{"compound": "NbHfSb", "space_group": "I4/mmm", "method": "r2SCAN meta-GGA", "volume [Å³ per atom]": 20.9}
{"compound": "InMg2La3", "space_group": "P4/mmm", "method": "r2SCAN meta-GGA", "volume [Å³ per atom]": 31.4}
{"compound": "Ga2Fe3Mn", "space_group": "C2/c", "method": "r2SCAN meta-GGA", "volume [Å³ per atom]": 12.6}
{"compound": "CsRe3Se4Br2", "space_group": "P21/c", "method": "r²SCAN+rVV10", "volume [Å³ per atom]": 27.5, "measured": "volume 27.45 Å³/atom (diffraction)"}
{"compound": "La8CoRh5", "space_group": "I-4", "method": "r2SCAN meta-GGA", "volume [Å³ per atom]": 25.6}
{"compound": "Bi6ScNb3O18", "space_group": "P1", "method": "r2SCAN meta-GGA", "volume [Å³ per atom]": 14.0}
{"compound": "Cs4InSbBr12", "space_group": "P4/mmm", "method": "r²SCAN+rVV10", "volume [Å³ per atom]": 34.6}
{"compound": "CaMn2O4", "space_group": "Fddd", "method": "r²SCAN+U", "volume [Å³ per atom]": 11.8, "measured": "CaMn2O4 (Pbcm): volume 10.91 Å³/atom (300 K, diffraction)"}